Calculated properties

[r2SCANh] Ta2La2N5F in Cm, No. 8: atomic volume = 13.6 Å3/atom
[r2SCAN0] FLiBe (Li2BeF4) in Pbam, No. 55: atomic volume = 7.8 Å3/atom [measured: Li2BeF4 (R-3): volume 10.82 Å³/atom (diffraction)]
[r²SCAN] Ni2Y in P6/mmm, No. 191, (10-11) face: electron work function = 3.76 eV
[HSE] PdCoK2F6 in I4/m, No. 87: calculated minimum vertical gap between the valence and conduction bands = 3.10 eV, D_calc = 4.06 g/cm3
[mBJ] Sn2InK in P212121, No. 19: calculated mBJ band gap indirectness (E_dir − E_g) = 0.13 eV
[r2SCAN+rVV10] BiTlCs2Cl6 in Fm-3m, No. 225: formation energy = -1.71 eV per atom
[r2SCAN+D4] niobium tetrabromide (NbBr4) in C2/m, No. 12: magnetic moment per atom = 0.00 Bohr magnetons per atom
[r²SCAN] MnTh2As2O2 in P-4m2, No. 115: D_calc = 8.46 g/cm3, E_coh per atom = 6.20 eV per atom